Calculated properties

## ZrSi2CGe2 (space group Imm2), -1.5% biaxial strain in the (100) plane
DFT (r2SCAN) results
volume: 18.5 Å³/atom

## ordered Mg0.75Cd0.25Te (space group P-43m)
hybrid DFT (HSE06) results
calculated band gap: 2.71 eV
lab value: Mg0.75Cd0.25Te (alloy, F-43m): band gap 2.8 eV (film)

## GaRu2Sc (space group Fm-3m), on the lattice of ScCu2Ga
HISS results
calculated band gap: 0.00 eV

## NbSiW (space group Pnma)
DFT (r2SCAN) results
density: 10.87 g/cm³
average distance from each atom to its closest neighbor: 2.528 Å
unit cell dimension a: 6.780 Å
unit cell dimension b: 3.408 Å
unit cell dimension c: 8.064 Å
⟨d⟩ from the Nb site to its 9 NNs: 2.825 Å

## NbWRu6Si4 (space group I4/mmm)
HISS results
volume: 12.9 Å³/atom

## ZrSSe (space group P3m1), at 1.5 GPa
rev-vdW-DF2 results
volume: 22.9 Å³/atom

## InLiSSe (space group I212121)
rev-vdW-DF2 results
remark: without LO-TO splitting
ω_max(Γ): 369 cm⁻¹

## CdHgSe3Zn (space group Imm2)
Stillinger-Weber (force field) results
compression modulus: 57 GPa

## Ge5Sn (space group P-3m1)
DFT (PBEsol) results
remark: without LO-TO splitting
ω_max(Γ): 270 cm⁻¹

## HgSe4SiTl2 (space group I-42m), at 0.5 GPa
hybrid DFT (HSE06) results
relative change in volume ΔV/V0: -1.896 %

## FeMnV2 (space group Fm-3m)
DFT (PBEsol) results
volume: 11.4 Å³/atom

## CdSnTe4Zn2 (space group I-4), +1.5% uniaxial strain along [001], other dimensions held
hybrid DFT (HSE06) results
remark: without LO-TO splitting
ω_max(Γ): 162 cm⁻¹

## C8CaMg3 (space group Immm)
DFT (PBEsol) results
E_form: 0.41 eV/atom

## FeSi-type AuBe
DFT (PBEsol) results
resistivity ρ at 300 K: 23.3 μΩ cm

## CaMo2O4 (space group Cmcm)
DFT (r2SCAN) results
E_form: -2.13 eV/atom

## LiAlO2 (space group Pna21)
hybrid DFT (HSE06) results
volume: 10.1 Å³/atom
lab value: LiAlO2 (P41212): volume 10.43 Å³/atom (345 K, diffraction)

## Ag3BiS4 (space group I-42m)
DFT (r2SCAN) results
lowest optical-branch frequency at the BZ center (negative for an imaginary mode): 31.94 cm⁻¹

## Pb7SnTe8 (space group Fm-3m)
r2SCAN+rVV10+SOC results
volume: 33.7 Å³/atom

## ordered Mg0.4Cd0.2Zn0.4Se (space group R3m)
PBEsol+D3(BJ) results
calculated min. direct gap: 1.276 eV

## ordered Cd0.25Zn0.75O (space group P-4m2), +1% uniaxial strain along [001]
DFT (r2SCAN) results
volume: 12.8 Å³/atom

## Hf2NZr (space group Immm), on the lattice of Hf2TiN
DFT (PBEsol) results
density of states N(E) averaged over approximately EF ± 0.2 eV: 0.632 states/eV per atom
⟨vF⟩: 3.776 10⁵ m/s
direction-averaged Drude plasma frequency: 4.402 eV
directionally averaged resistivity–mean free path product: 12.29 10⁻¹⁶ Ω m²

## B2BaIrRh (space group I-4m2)
DFT-LDA results
volume: 16.8 Å³/atom

## AlBe4Ir (space group F-43m)
DFT (r2SCAN) results
remark: without LO-TO splitting
ω_max(Γ): 821 cm⁻¹

## La2AgAu (space group R3m)
LAK results
E_form: -0.44 eV/atom